First-principles data

GW (G₀W₀@PBE) run on wurtzite MgS in P63mc, no. 186 finished: calculated minimum direct band gap = 5.131 eV
DFT-LDA run on GaBAsSb in R3m, no. 160 finished: hole effective mass (harmonic mean over directions) = 0.157 mₑ
r²SCAN run on AlB2-type ScB2 in P6/mmm, no. 191, external pressure of 10 GPa finished: near-Fermi-level density of states (DOS, window half-width ≈ 0.2 eV) = 0.272 states/eV per atom, average electron speed at the Fermi level = 6.453 10⁵ m/s
GGA-PBEsol run on B2 PdCu in Pm-3m, +1.2% biaxial strain in the (001) plane finished: minimum optical phonon frequency ω_min at the Γ point (imaginary modes negative) = 215.0 1/cm, phonon-limited basal-plane resistivity at room temperature = 4.634 μΩ cm, phonon contribution to the c-axis resistivity at room temperature = 4.454 μΩ cm, electron-phonon coupling strength λ = 0.116, electron mean free path (EMFP) at room temperature = 27.10 nm [measured: unstrained PdCu (Pm-3m): resistivity = 5.48 μΩ cm (polycrystal, 295 K, resistometry)]